DFT results

When KVF3 (potassium vanadium trifluoride) (Pm-3m) (constrained to the KMgF3 lattice) is calculated with DFT (r2SCAN), the maximum site-projected spin moment is 2.684 μ_B.
When diamond (carbon) is calculated with GW (G0W0@PBE), the calculated energy band gap is 5.44 eV. Experiment gives C (Fd-3m) a band gap of 5.5 eV (diamond).
We ran SCAN on zinc-blende GaP (F-43m) and found that its effective mass of electrons is 0.31 m_e. Measurements on it find an electron mass of 0.35 m_e (zincblende).
We ran DFT-LDA on YScGaN3 (P3m1) (-2.25% (0001) biaxial strain, out-of-plane dimension fixed) and found that its effective mass of electrons is 0.33 m_e.
We ran DFT (r2SCAN) on Na3As-type sodium antimonide (+2% isotropic strain within the (0001) plane) and found that its V/N is 30.1 Å³/atom. In experiments on unstrained Na3Sb (P63/mmc), the volume is 29.48 Å³/atom (diffraction).
We ran DFT (PBEsol) on ordered Sn0.25Si0.75 (P3m1) and found that its Hill shear modulus is 41.55 GPa, its Young's modulus E in the Hill approximation is 104.8 GPa, its elastic stiffness coefficient c11 is 129.5 GPa, its elastic stiffness coefficient c12 is 52.36 GPa, its elastic stiffness coefficient c13 is 32.36 GPa and its elastic stiffness coefficient c33 is 168.2 GPa.
When ordered Ta0.5Nb0.5N (P-6m2) is calculated with AM05, the V/N is 10.6 Å³/atom.
When ordered In0.25Ga0.75P (P-4m2) is calculated with DFT (PBEsol), the heat of formation is -0.34 eV per atom.
We ran PBE0 on AlBP2 (P-4m2) ([100] axis strained uniaxially by +2%) and found that its calculated minimum direct energy gap is 2.066 eV.
We ran r2SCAN+D4 on rock-salt CdS (Fm-3m) and found that its V/N is 20.1 Å³/atom. In the lab, CdS (F-43m) shows a volume of 24.81 Å³/atom (diffraction).
We ran DFT (PBEsol) on AuCu3-type YIn3 (Pm-3m) (at 8 GPa) and found that its unit-cell parameter a is 4.417 Å, its D_calc is 8.352 g/cm^3, its average nearest-neighbor distance is 3.123 Å, its shortest bond length from In to its first coordination sphere is 3.123 Å, its distance from indium to the furthest atom in its first coordination sphere is 3.123 Å and its (V − V_0)/V_0 is -9.460 %. When YIn3 (Pm-3m) at ambient pressure is measured, a = 4.593 Å.
We ran DFT (PBE) on ScInN2 (R3m) (+1.5% uniaxial strain along [11-20]) and found that its strain energy E_s is 1.393 meV atom⁻¹ and its applied uniaxial stress (σ > 0 for tension) is 1.998 GPa.